Computed values

Fe3RhN in Pm-3m / PET-OMat-S (machine-learned potential) / compression modulus: 137 GPa
LiCa2BiO4 in P4/mmm / MACE-MPA-0 (machine-learned potential) / enthalpy of formation: -1.9 eV/atom
ordered Cd0.5Hg0.5O in P4/mmm / rSCAN / electronic DOS in a window of about ±0.2 eV centered on the Fermi energy: 0.135 states/eV per atom
Al2PSb in P-4m2 / SevenNet-0 (machine-learned potential) / V/N: 25 A^3/atom
ordered In0.5Ga0.5S, atomically thin sheet / PET-OMat-S (machine-learned potential) / lowest optical phonon frequency at Γ (imaginary shown as negative): 45.21 cm-1
14H-SiC, ε_biax = +3% in the (10-10) plane / MACE-MPA-0 (machine-learned potential) / ΔE vs. the undeformed cell: 28.90 meV/atom / average of the two in-plane principal stresses (tension taken as positive): 14.02 GPa
ZrSiGe2 in P3m1 / PET-OMat-S (machine-learned potential) / lowest optical phonon frequency at Γ (imaginary shown as negative): -30.50 cm-1
HfNi12Ga3 in P4/mmm, ε_biax = +1% in the (001) plane / LDA / lattice parameter a: 3.588 angstrom / length of lattice vector c: 13.74 angstrom / theoretical density: 10.25 g/cm3 / ⟨d_NN⟩: 2.461 angstrom / shortest Ni–X distance (X in the first shell): 2.446 angstrom / first-shell Ni bond distance (max.): 2.570 angstrom
Mn3ZnC in Pm-3m, FM state / PBEsol / enthalpy of formation: -0.1 eV/atom
MnFe3 in C2/m, +1.5% strain along the [100] axis, no transverse cell relaxation / LDA / ⟨d_NN⟩: 2.394 angstrom / shortest Fe–X distance (X in the first shell): 2.393 angstrom / first-shell Fe bond distance (max.): 2.431 angstrom
wurtzite MgO, ε_biax = +3% in the (11-20) plane / HSE06 / calculated smallest direct gap: 5.000 eV [observed: unstrained MgO (rock-salt, Fm-3m): band gap = 7.8 eV (approximate)]
VTaC2 in P-6 / WC (remark: doubtful: it includes the strain energy of another functional's geometry) / enthalpy of formation: -0.1 eV/atom
HgCaSTe in P4/mmm, P = 1.5 GPa / PBE / lattice parameter a: 4.078 angstrom / length of lattice vector c: 6.395 angstrom / theoretical density: 6.250 g/cm3 / ⟨d_NN⟩: 2.884 angstrom / Ca-site bond length averaged over the 6 nearest neighbours: 2.988 angstrom
rock-salt LiF, P = 5 GPa / MACE-MPA-0 (machine-learned potential) / V/N: 8 A^3/atom [observed: LiF (Fm-3m) at ambient pressure: volume = 8.17 Å³/atom (diffraction)]
KTi2CP in P4mm / PBEsol / V/N: 21 A^3/atom
KScSn2O6 in Amm2 / mBJ / hole conductivity effective mass (directional harmonic mean): 1.971 m_0